Simulation summary

r2SCAN meta-GGA predicts that orthorhombic perovskite strontium zirconate (space group Pnma) has a theoretical minimum direct energy gap of 4.279 eV.

LAK predicts that Li2NbBiO6 (space group R3) (+2% uniaxial strain along [0001]) has a theoretical minimum direct energy gap of 2.221 eV.

HSE06@PBE gives Zn2InGaO5 (space group P6_3/mmc) ((0001) plane strained biaxially by +4.5%) a theoretical minimum direct energy gap of 2.811 eV. In experiments on unstrained Zn2InGaO5 (P63/mmc), the band gap is 3.23 eV (powder, optical gap).

PBE+D2 predicts that niobium pentoxide (space group Pbam) has a theoretical minimum direct energy gap of 2.585 eV. When Nb2O5 (orthorhombic, Pbam) is measured, the band gap is 3.5 eV.

GLLB-SC predicts that Ga4B3P7 (space group Cm) (+3% [001] uniaxial strain, lateral dimensions fixed) has a theoretical minimum direct energy gap of 1.256 eV.

HSE06 hybrid DFT gives ZrSnS3Se (space group P3m1) (-3.6% biaxial strain in the (0001) plane, other dimensions held) (remark: doubtful: the step to a band edge, which was taken from another method's bands, may not hold here) a theoretical minimum direct energy gap of 1.798 eV.

HSE06@PBE gives NaLiBi2O6 (space group R3) a theoretical minimum direct energy gap of 1.470 eV.

GGA-PBE gives In2GaAl4P7 (space group Imm2) a theoretical minimum direct energy gap of 1.380 eV.

GW (G₀W₀@PBE) predicts that cubic perovskite strontium hafnate has a theoretical minimum direct energy gap of 5.755 eV. In experiments on SrHfO3 (Pnma), the band gap is 6.1 eV (film, spectroscopic ellipsometry).

HSE06 hybrid DFT gives sinoite (disilicon dinitride oxide) (at 20 GPa) a theoretical minimum direct energy gap of 7.816 eV.

PBEsol0 predicts that In2Ga4ScAlSe12 (space group P1) (-0.75% biaxial strain in the (010) plane) has a theoretical minimum direct energy gap of 2.128 eV.

HSE06 hybrid DFT gives a 2D sheet of Sn2SSe (remark: doubtful: the k-points may have missed a band edge, or a crossing of bands) a theoretical minimum direct energy gap of 1.556 eV.

PBE0@PBE predicts that CdHg2S3 (space group C2) has a theoretical minimum direct energy gap of 2.803 eV.

HSE06 hybrid DFT predicts that MoSeTe (space group P-6m2) (+1.5% biaxial strain parallel to (0001), zero out-of-plane strain) has a theoretical minimum direct energy gap of 0.883 eV.

r2SCAN meta-GGA gives magnesium zirconate (space group R3c) a theoretical minimum direct energy gap of 5.264 eV.

B3LYP gives rutile TiO2 (space group P42/mnm) a theoretical minimum direct energy gap of 3.658 eV. Experimentally, it has a smallest direct gap of 3.2 eV (rutile).